{"compound": "(0001) Ti₅Sn₃ surface", "space_group": "P6₃/mcm", "method": "DFT-r2SCAN", "surface energy γ [J m-2]": 1.51}
{"compound": "zinc-blende gallium antimonide", "space_group": "F-43m", "method": "DFT-r2SCAN", "theoretical minimum direct band gap [eV]": 0.42, "observed": "band gap = 0.7 eV (cubic, 300 K)"}
{"compound": "(0001) SrCd₂As₂ surface", "space_group": "P-3m1", "method": "r2SCAN+rVV10", "surface energy γ [J m-2]": 0.66}
{"compound": "VAs2", "space_group": "C2/m", "method": "the RPA on a reaction (on r2SCAN's orbitals, with some energies from r2SCAN)", "remark": "from its rivals", "RPA energy released on N₂ uptake [eV per molecule]": 1.93}
{"compound": "Li4Ni5O10", "space_group": "P-1", "method": "PBEsol+DMFT at 600 K, paramagnetic", "largest unscreened (instantaneous) local moment along one axis within DMFT [μB]": 1.87, "largest PM-state long-lived site magnetic moment along one axis calculated with DMFT [μB]": 1.81, "band gap of the paramagnetic state from DMFT [eV]": 0.4}
{"compound": "MgInF₅", "space_group": "C2/c", "method": "DFT-HSE06", "theoretical bandgap energy [eV]": 7.14}
{"compound": "Fe₃Ga₂Si₄", "space_group": "Cmcm", "method": "DFT-r2SCAN", "shear modulus G [GPa]": 117, "E [GPa]": 290}
{"compound": "(116) chalcopyrite-ordered Ga₂SbAs surface", "method": "DFT-r2SCAN", "surface energy γ [J m-2]": 0.73}
{"compound": "FeAs2O6", "space_group": "P-31m", "method": "r2SCAN+U", "formation energy from the elements [eV atom⁻¹]": -1.50}
{"compound": "Mn4Al5", "space_group": "P-3m1", "system": "no spin", "method": "DFT-r2SCAN", "formation energy from the elements [eV atom⁻¹]": 0.06}
{"compound": "RuC₄O₄F₆", "space_group": "P-1", "method": "the RPA on the spins' coupling (on r2SCAN+U's orbitals)", "remark": "too small to rank the orders", "E_AFM − EFM (RPA) [meV per magnetic atom]": 0.0}
{"compound": "Mn₅Ge₃", "space_group": "P6₃/mcm", "method": "DFT-r2SCAN", "maximum atomic magnetic moment μ_max [μB]": 3.45, "volume magnetization μ0M [T]": 1.60, "modulus of the electron spin polarization P(EF) [%]": 8, "energetic preference for ferromagnetism over the lowest-lying alternative ordering [meV per magnetic atom]": 14, "observed": "ordered moment = 2.6 μB (hexagonal D8_8 Mn5Si3-type, for Mn, magnetometry), saturation magnetisation = 1.343 T (bulk material)"}
{"compound": "RhRuO₄", "space_group": "Cmmm", "method": "DFT-r2SCAN", "bulk modulus [GPa]": 271}
{"compound": "RuSi2", "space_group": "Cmce", "system": "temperature: 300", "method": "Boltzmann equation in PET-MAD, on a structure that the potential relaxed and DFT didn't", "isotropic average of the lattice thermal conductivity κl at 300 K from MLP-based BTE calculations [W/(m·K)]": 14.30, "MLIP-BTE lattice thermal conductivity κL in the best-conducting direction at 300 K [W/(m·K)]": 14.56, "smallest eigenvalue of κ_lat (ML potential, phonon BTE, T = 300 K) [W/(m·K)]": 14.10, "κph anisotropy ratio (max/min, 300 K, MLFF + BTE)": 1.03, "mean phonon thermal conductivity κph at 300 K for isotopically pure material (Boltzmann transport, machine-learned force field) [W/(m·K)]": 14.98, "average phonon linewidth-to-frequency ratio at 300 K from the Boltzmann transport equation with a machine-learned interatomic potential [%]": 0.50}
{"compound": "MnAl3", "space_group": "P-6m2", "system": "(21-32) surface", "method": "DFT-r2SCAN", "surface energy γ [J m-2]": 1.29}
{"compound": "(001) Ti₃Zn₂ surface", "space_group": "I4/mmm", "method": "DFT-r2SCAN", "surface energy γ [J m-2]": 1.69}
{"compound": "Li₂ZnGeO₄ (lithium zinc germanate)", "space_group": "Pc", "method": "DFT-r2SCAN", "crystal density [g/cm^3]": 4.16, "ΔE vs. competing phases [meV/atom]": -35, "cohesive energy of the solid [eV atom⁻¹]": 4.53}
{"compound": "ZnIn₂SnP₄", "space_group": "I-42m", "method": "G0W0@HSE06 with spin-orbit coupling", "E_inv (G0W0, negative for inverted bands) [eV]": 1.67, "G0W0 class margin [eV]": 1.67}
{"compound": "(310) Zr₅S₂ surface", "space_group": "C2/c", "method": "DFT-r2SCAN", "work function [eV]": 3.43}
{"compound": "Nd₃CoP₂", "space_group": "Pnma", "method": "PBEsol+DMFT at 600 K with a fixed double counting, paramagnetic", "remark": "4f levels left out; 4f moments left out", "band gap of the paramagnetic state from DMFT [eV]": 0.0, "DMFT mass enhancement": 1.11, "DMFT Sommerfeld coefficient per mole of formula units [mJ/(mol K²)]": 15.5, "DMFT local moment μ_loc (instantaneous) [μB]": 1.441, "long-time local moment from DMFT [μB]": 0.17}
{"compound": "alpha-quartz silica", "method": "r2SCAN+rVV10", "min. optical phonon freq. (Γ point) [cm^-1]": 136, "highest Γ-point phonon frequency including LO–TO splitting [cm^-1]": 1240}
{"compound": "alpha-beryllium hydride", "space_group": "Ibam", "method": "r2SCAN+rVV10", "formation energy from the elements [eV atom⁻¹]": -0.10, "observed": "BeH2 (phase not stated): formation enthalpy = -19.3 kJ/mol"}
{"compound": "NaBa₂IO₆", "space_group": "Fm-3m", "method": "DFT-r2SCAN", "formation energy from the elements [eV atom⁻¹]": -2.00}
{"compound": "Mg₃(BO₃)(OH)₂F", "space_group": "P2₁/m", "method": "DFT-r2SCAN", "ε∞": 2.50}